Computed values

According to r2SCAN, the sodium tantalum selenide NaTa2Se4 (Imm2, No. 44) has a calculated band gap of 0.00 eV.
At the r2SCAN level, double half-Heusler Ti2FeNiSb2 shows a mean atomic volume of 16.9 Å^3/atom.
At the derived from HSE06 and from r2SCAN's bands with HSE06's correction to the gap (with spin-orbit coupling) level, BeIBr (Cmmm) (temperature: 300, carriers: holes, doping: 19) shows a calculated Eg^SOC of 4.95 eV.
According to HSE06, K2AgPdCl5 (P4/mmm) has a mean atomic volume of 29.0 Å^3/atom.
At the Boltzmann equation in PET-MAD (on a structure that the potential relaxed and DFT didn't) level, the potassium sodium oxide KNaO (P4/nmm, No. 129) (temperature: 300) shows a phonon mean free path at which the normalized cumulative κL reaches 0.5 (BTE with an MLFF, T = 300 K) of 1.6 nm.
According to r2SCAN+rVV10, ordered RbBr0.5Cl2.5 (R-3m, No. 166) has a net spin moment of 0.00 μB/atom.
According to HSE06, In2O2(CO3) (P1, No. 1) has a mean atomic volume of 12.7 Å^3/atom.
Experimentally, LaTaO4 (Cmc21) has a volume of 13.63 Å³/atom (diffraction). According to r2SCAN, at 300 K with vibrations, LaTaO4 (lanthanum orthotantalate) (C2/c, No. 15) has a r2SCAN volume at 300 K including vibrational effects of 13.98 Å^3/atom.
In experiments on SbSeBr (Pnma), the band gap is 1.84 eV (SbSI type). At the r2SCAN+D4 level, SbSeBr (antimony selenide bromide) (Pnma, No. 62) shows a calculated band gap of 1.58 eV.
At the r2SCAN level, MnInGaO4 (R3m) shows a mean atomic volume of 12.0 Å^3/atom.
At the r2SCAN+rVV10 level, NbO2I (Pnma, No. 62) shows a mean atomic volume of 19.3 Å^3/atom.
According to HSE06, Na2Ca2NCl3 (P-3m1) has a calculated band gap of 3.36 eV.
At the PBEsol level, Ca2Ge2Bi (P4/mbm, No. 127) shows a mean atomic volume of 25.0 Å^3/atom.
At the phonons alone in PBEsol, at 300 K level, CaMg2Au4 intermetallic (I4/mmm, No. 139) shows an electron mean free path at 300 K of 16.9 nm.
At the linear response in PBEsol level, the zirconium technetium silicide ZrTcSi (P-62m, No. 189) shows an electron-phonon coupling constant of 0.20.
According to r2SCAN, TlBi3O4Cl2 (Amm2, No. 38) has an E_f of -1.32 eV per atom.